1. C₂CrTi in R-3m: PBEsol computed band gap 0.00 eV
2. Ca₃O₇Si₂ in Ima2: HSE06 computed band gap 6.43 eV
3. GeTe₃Tl₃ in P-1: HSE06 computed band gap 1.19 eV
4. FeSbTe in P2₁/c: HSE06 computed band gap 0.73 eV
5. Ba₂LaO₆Ru in C2/m: HSE06 computed band gap 2.42 eV
6. Cu₂NaNbS₄ in Ama2: HSE06 computed band gap 2.58 eV
7. Ag₃Ge₃P₆Sn₂ in I-43m: r2SCAN computed band gap 0.33 eV
8. AgCuS in Pnma: HSE06 computed band gap 1.23 eV [experiment: AgCuS (room-temperature orthorhombic (beta), Cmc21): band gap = 1.25 eV (powder, 300 K, diffuse reflectance)]
9. ordered Cu₂CdSiTe₀.₁₂₅Se₃S₀.₈₇₅ in Cm: r²SCANh computed band gap 1.55 eV
10. As₈In₇S₃₂Sb in I-4: DD-RSH-CAM with spin-orbit coupling computed band gap 2.19 eV
11. Ge4Se3S in Pmn21: HSE06 computed band gap 1.07 eV [experiment: GeS0.25Se0.75 (alloy, Pnma): band gap = 1.27 eV (nanostructure, diffuse reflectance)]
12. Sc2Ti2O7 in C2/m: HSE06 computed band gap 5.45 eV
13. Pd₅Sn₃Sr in Pnma: PBEsol computed band gap 0.00 eV
14. monoclinic GeP in C2/m: evGW0 computed band gap 1.27 eV [experiment: band gap = 0.9 eV]
15. Ag₂CdGeSeTe₃ in P1: HSE06 computed band gap 0.92 eV
16. Ag₂CdS₂ in P2₁/c: r²SCAN+rVV10 computed band gap 0.46 eV